ScNiSn intermetallic (#189) was studied in r²SCAN, where its ΔEf equals -0.65 eV/atom. Within r²SCAN, scandium niobium oxide (ScNb2O6) (#14) is found to have a mean screening shift of the O 1s core level of 0.52 eV. Within r²SCAN, YPtGe (Pnma) is found to have a G-modulus of 61 GPa and a modulus of elasticity of 158 GPa. Within r²SCAN, cesium lanthanum zinc telluride (CsLaZnTe3) (#63) is found to have a mean atomic volume of 39.8 Å³/atom. When CsLaZnTe3 (Cmcm) is measured, the volume is 37.97 Å³/atom (153 K, diffraction). silicon(IV) oxide (#122) was studied in Boltzmann equation in the hybrid HSE06, where its ratio of coherences' conductivity κC to total lattice thermal conductivity at 300 K (Boltzmann equation, HSE06) equals 7.26 %, its lattice thermal conductivity anisotropy ratio κ_max/κ_min at 300 K (BTE, HSE06) equals 1.05, its lattice contribution to the thermal conductivity at 300 K, minimized over direction (Boltzmann equation, HSE06 hybrid functional) equals 8.26 W/m-K, its HSE06-BTE average phonon linewidth normalized by frequency at 300 K equals 3.39 % and its orientation-averaged phonon thermal conductivity at 300 K calculated with the HSE06 hybrid functional equals 8.55 W/m-K. Experimentally, SiO2 (amorphous, fused silica (transparent)) has a thermal conductivity of 1.38 W/(m K). Within r²SCAN, Fe9ZnGe2 (I4/mmm) is found to have a highest magnetic moment on any atom of 2.71 Bohr magnetons, a μ0M of 1.84 T, an absolute value of the spin polarization at EF of 26 % and a FM stabilisation energy against the most favourable competing order of 72 meV per magnetic atom. half-Heusler ScRhTe was studied in r²SCAN, where its magnetic moment equals 0.00 μB per atom. Within r²SCAN, strontium ruthenium oxide (SrRu2O6) (#162) is found to have a mean atomic volume of 13.8 Å³/atom.